Simulation summary

ordered ScBr2I0.5Cl0.5 [Cm, #8] by rVV10 -> volume 31.2 Å^3/atom
AuInSb [P3m1, #156] by SevenNet-l3i5 (machine-learned potential) -> volume 26.4 Å^3/atom
CrNiO3 [R-3, #148] by PBEsol -> volume 9.1 Å^3/atom
ordered SrSe0.25S0.5Te0.25 [Pmmm, #47] by PET-MAD-S 1.6 (machine-learned potential) -> volume 30.9 Å^3/atom
anti-ReO3-type Na3N by LDA -> volume 24.6 Å^3/atom [expt.: volume 26.37 Å³/atom (293 K, diffraction)]
AgNiZn2 [P4/mmm] by r²SCAN+rVV10 -> volume 13.3 Å^3/atom
CdPbSe2 [Pmc2_1, #26] by r²SCAN+SOC -> volume 33.2 Å^3/atom
Y2ZrScP2 [Immm, #71] by HSE06 -> volume 20.8 Å^3/atom
orthorhombic LaTaO4, (100) biaxial strain, ε = -3% by SG4 -> volume 12.9 Å^3/atom [expt.: unstrained LaTaO4 (Cmc21): volume 13.70 Å³/atom (diffraction)]
LaAuO2 [R-3m, #166], (0001) biaxial strain, ε = +0.5% by r2SCAN -> volume 19.5 Å^3/atom
Zr2WAu [Fm-3m, #225] by r2SCAN -> volume 19.1 Å^3/atom
CuIn2PSe2 [I-4m2, #119], at 2 GPa by PBEsol -> volume 23.8 Å^3/atom
Hf4AgGa [I422, #97] by revTPSS -> volume 19.5 Å^3/atom
Li3Zn [Fm-3m] by PBEsol -> volume 15.9 Å^3/atom
ZnZrO3 [R3c, #161] by rigid-ion Morse (force field) -> volume 11.5 Å^3/atom
Ti3Fe2Zn [P4/mmm, #123], at 2.5 GPa by HSE06 -> volume 13.3 Å^3/atom
Ga2TeS [P63mc] by r²SCAN+D3(BJ) -> volume 25.9 Å^3/atom
La3Sn2Ga [P-3m1, #164] by PBEsol -> volume 28.6 Å^3/atom
ZrTa2Ti3 [P4/mmm] by MS1 -> volume 18.4 Å^3/atom
CuAl2-type Ta2Ni [I4/mcm], -1.5% biaxial strain in the (001) plane by PBEsol -> volume 14.9 Å^3/atom [expt.: unstrained Ta2Ni (I4/mcm): volume 15.69 Å³/atom (diffraction)]
ordered Cd0.2Zn0.8S0.4Te0.6 [R3m, #160], (10-10) biaxial strain, ε = +0.8% by r2SCAN -> volume 26.3 Å^3/atom
Sr3Sc2O6 [I4/mmm, #139] by r²SCAN+rVV10 -> volume 14.9 Å^3/atom
TaRhNi2 [I-4m2, #119] by MACE-MPA-0 (machine-learned potential) -> volume 13.4 Å^3/atom
SrInZn2Ga [Imm2, #44] by PBEsol -> volume 21.3 Å^3/atom
Au5In [R32] by r2SCAN -> volume 18.1 Å^3/atom
CsSiTe3 [P-1, #2] by PBEsol -> volume 37.9 Å^3/atom
BeSe [P4_2/mnm, #136] by GFN1-xTB (tight binding) -> volume 17.9 Å^3/atom
ordered Hg0.25Mg0.75Se [P-43m, #215] by HSE06 -> volume 27.1 Å^3/atom
Au7Zn [Fm-3m, #225] by MS0 -> volume 16.5 Å^3/atom
Ba2AgCuS4 [P4/mmm, #123] by PBEsol -> volume 24.2 Å^3/atom
RbCO3 [R-3c], -2.4% biaxial strain in the (11-20) plane by HSE06 -> volume 20.3 Å^3/atom [expt.: unstrained RbCO3 (P21/c): volume 15.37 Å³/atom (diffraction)]
Bi2O2S [P-3m1, #164], (0001) biaxial strain, ε = +1% by PBEsol -> volume 18.4 Å^3/atom